Calculated properties

V3Mo2 in R-3m, uniaxial ε_[11-20] = +3%, ε⊥ = 0 by r2SCAN meta-GGA -> mean distance to the nearest neighbour 2.599 Å, shortest distance from V to its first shell of neighbours 2.594 Å, longest distance from V to its first shell of neighbours 3.103 Å
Mn4PtNi5 in C2/m by DFT (PBEsol) -> volume 11.9 Å³ per atom
NbRhCu4 in F-43m by rSCAN -> density of states within about 0.2 eV of the Fermi level 0.285 states/eV per atom
CdHgV2O6 in P1, P1 ordering, 50% unlike pairs by HSE06 hybrid DFT -> calculated band gap 2.68 eV
Pd2GeO6 in C2/m by RPA@r²SCAN -> energy of formation -0.81 eV per atom
CuY2PSe2 in I-4m2 by LAK -> calculated band gap 0.92 eV
CuHS in Aem2 by PBEsol+D3(BJ) -> calculated band gap 0.30 eV
cubic BaMoO3 by DFT (PBEsol) -> energy of formation -2.56 eV per atom [experiment: formation enthalpy -1227 kJ/mol (give or take 0.031, at 298 K, by bomb calorimetry and emf)]
Mg4NiPd2Ag in R-3m by PET-OMat-S (machine-learned potential) -> shear modulus (Hill average) 20.52 GPa, Young's modulus (Hill average) 56.90 GPa, elastic constant C11 138.5 GPa, elastic constant C12 64.75 GPa, elastic constant C13 48.37 GPa, elastic constant C33 150.6 GPa
ZnSn3O4 in I4mm by rVV10 -> volume 18.1 Å³ per atom
Cu3AsS4 in I-42m, -1.2% biaxial strain in the (100) plane by r2SCAN meta-GGA -> volume 17.9 Å³ per atom [experiment: unstrained Cu3AsS4 (Pmn21): volume 18.27 Å³/atom (diffraction)]
PdCu2In2 in R-3m by DFT-LDA -> density of states within about 0.2 eV of the Fermi level 0.253 states/eV per atom
Mg2LaRh in Cmcm by r2SCAN meta-GGA (remark: doubtful: it relaxed to a cell whose proportions differ from the given one's by over 8%) -> energy of formation -0.49 eV per atom
Ca4N2Se in Cmcm by HSE06 hybrid DFT -> calculated smallest direct gap 1.885 eV
MnFePtNi5 in Amm2, on the lattice of MnFeCoNi5 by MACE-MPA-0 (machine-learned potential) -> shear modulus (Hill average) 123.6 GPa, Young's modulus (Hill average) 323.5 GPa, Poisson's ratio (Hill average) 0.308, longitudinal speed of sound in a polycrystal 6.366 km/s, transverse speed of sound in a polycrystal 3.352 km/s, elastic Debye temperature 497.2 K
GaAl4As4Sb in Imm2, biaxially strained by -1.5% in the (001) plane by DFT (PBEsol) -> volume 23.7 Å³ per atom
LaFeCN in P4/nmm, at 5 GPa by DFT (PBEsol) -> volume 11.6 Å³ per atom
W3VO8 in Pm, cell parameters taken from Ti3VO8 by MS1 -> net moment 0.07 μB per atom
CdZrSi2O7 in C2, -4.5% uniaxial strain along [100] by DFT (PBEsol) -> calculated band gap 3.74 eV
delafossite AgAlO2 in R-3m by SevenNet-0 (machine-learned potential) -> elastic constant C44 15.08 GPa, Poisson's ratio (Hill average) 0.345
K2AuI3Br2 in P-1 by LC-ωPBE -> calculated band gap 4.55 eV
SnPb2STe2 in C2/c by HSE12 -> calculated band gap 0.62 eV
YGaCl6 in R-3 by r2SCAN meta-GGA -> bulk modulus 29 GPa
C22H12Se4 in P-1, cell parameters taken from C22H12S4 by vdW-DF2 -> calculated band gap 1.41 eV
AuRh7 in Fm-3m by BLYP -> volume 15.5 Å³ per atom
In2S3 in Cc, uniaxial strain ∥ [010]: -4.5% by mBEEF -> mean electron mass 0.28 electron masses
AgScInAl in Pmmm, uniaxial strain ∥ [010]: +0.75% by r2SCAN meta-GGA -> longest distance from Ag to its first shell of neighbours 3.026 Å, mean transverse strain -0.214 %
Mo5Ag3 in C2/m by WC -> energy of formation 0.51 eV per atom
Nb3Al4 in I4/mmm by r2SCAN meta-GGA -> density of states within about 0.2 eV of the Fermi level 0.675 states/eV per atom
CuPdSn6 in R-3 by SevenNet-l3i5 (machine-learned potential) -> volume 24.8 Å³ per atom
Li2InGaSe2Te2 in P1 by PET-OMAD-S+D3(BJ) (machine-learned potential) -> bulk modulus 34 GPa
Al5PSb4 in I-4 by optB88-vdW (remark: doubtful: it includes the strain energy of another functional's geometry) -> energy of formation -0.34 eV per atom